compound, space group, system, functional, remark, result, observed
GaBiO₄, #65, -, HSE06, without LO-TO splitting, maximum zone-center phonon frequency (no LO-TO splitting) 733 cm-1, -
MoGeSi, #123, -, r2SCAN, doubtful, "phonon-induced electrical resistivity parallel to the basal plane at room temperature 26.52 micro-ohm cm; ρ_c (phonon-limited, 300 K) 16.71 micro-ohm cm; electron-phonon coupling constant λ 0.101; electronic mean free path ℓ at room temperature 29.02 nm", -
Cd₂SeS, #115, 4/4 superlattice, PBEsol, -, lattice thermal conductivity perpendicular to the c axis at room temperature 6.302 W/m-K, -
KMgAuSe₂, #13, -, r2SCAN, doubtful, hole eff. mass (directional harmonic avg.) 0.932 m_0, -
TeSe2, R-3m, -, rev-vdW-DF2, -, average volume per atom 27.9 Å^3/atom, -
In₂Ga₃As₄Bi, #119, -, PET-MAD-S 1.6 (machine-learned potential), -, "c44 31.46 GPa; Hill-averaged Poisson ratio 0.292; speed of sound (longitudinal, polycrystalline) 3.899 km s⁻¹; shear sound speed (polycrystalline) 2.114 km s⁻¹; elastic Debye temperature θ_D 235.0 K", -
Sr₂ZnO₂Br₂, #12, -1% (100) biaxial strain, HSE06, -, theoretical band gap 5.14 eV, -
Fe₂SnGe, #71, -, PBEsol, -, unit-cell parameter a 4.208 angstrom; unit-cell parameter b 4.219 angstrom; lattice parameter c 5.959 angstrom; ρ 9.513 g cm⁻³; mean nearest-neighbour distance 2.578 angstrom; average distance d_avg from Ge to the 8 nearest atoms 2.580 angstrom, -
GeO₂, #33, +1% [100] uniaxial strain, SevenNet-0 (machine-learned potential), -, average volume per atom 16.4 Å^3/atom, unstrained GeO2 (P42/mnm): volume 9.20 Å³/atom (diffraction)
Sc2AuZnSi2, P-6m2, -, HSE06, doubtful: it relaxed to a cell whose proportions differ from the given one's by over 8%, lowest zone-centre optic mode frequency (negative when imaginary) -69.29 cm-1, -
CsNaK₂I₄, #10, -, HISS, without LO-TO splitting, maximum zone-center phonon frequency (no LO-TO splitting) 126 cm-1, -
BaPdGe₂, #166, -, AM05, -, theoretical band gap 0.00 eV, -
Sc5GaN6, P2/m, -, LDA, doubtful: the gap is so narrow that the bands may be crossed or inverted, theoretical lowest direct bandgap 0.145 eV, -
AgHg2GaTe4, I-42m, -2.4% biaxial strain in the (001) plane, HSE06, -, average volume per atom 32.5 Å^3/atom, -
V₃Mo₂, #166, -, PBEsol+DMFT, -, maximum dynamically screened moment of a d shell in the paramagnetic state 0.174 Bohr magnetons; largest unscreened (instantaneous) d-shell local moment 1.862 Bohr magnetons; quasiparticle mass enhancement 1/Z 1.206, -
Ag₂InAlSe₄, #82, -, r2SCAN, -, theoretical band gap 1.04 eV, -
MoN, P63/mmc, +0.75% uniaxial strain along [0001], PBEsol, -, average volume per atom 9.8 Å^3/atom, unstrained MoN (P63mc): volume 10.01 Å³/atom (diffraction)
Be₂Sn₂PAs₃, #5, -1.5% (001) biaxial strain, HSE06, -, unit-cell parameter a 12.26 angstrom; unit-cell parameter b 5.466 angstrom; lattice parameter c 5.589 angstrom; ρ 5.044 g cm⁻³; mean nearest-neighbour distance 2.287 angstrom; shortest center-to-vertex distance in the Be coordination polyhedron 2.163 angstrom, -
BeLiVO₄, #82, -, r2SCAN-L, doubtful, hole eff. mass (directional harmonic avg.) 5.392 m_0, -
CoCuAg₈, #65, with the lattice vectors of CoCuPt₈, HSE06, -, spin polarisation in the vicinity of the Fermi level 2.13 %; largest local magnetic moment (spin contribution) 2.012 Bohr magnetons, -
TaRh₂, #63, -, PBEsol, -, mean density of states in a window of roughly ±0.2 eV centred on E_F 0.649 states/eV per atom, -
In₂GaP₂Sb, #119, at 0.5 GPa, r2SCAN, -, unit-cell parameter a 4.201 angstrom; lattice parameter c 17.94 angstrom; ρ 5.068 g cm⁻³; mean nearest-neighbour distance 2.532 angstrom; shortest center-to-vertex distance in the Sb coordination polyhedron 2.753 angstrom; longest Sb–X distance (X = first-shell neighbor) 2.753 angstrom, -
Rb2Ba2BiSb, P-4m2, -, PET-MAD-S 1.6 (machine-learned potential), -, arithmetic mean of the Voigt and Reuss shear moduli 9.77 GPa; Young's modulus (Voigt–Reuss–Hill average) 24.71 GPa; c11 29.79 GPa; c12 13.82 GPa; c13 8.72 GPa; c33 34.87 GPa, -
Pb₃Nb₂O₈, #166, -, PBEsol, -, hole eff. mass (directional harmonic avg.) 0.870 m_0, -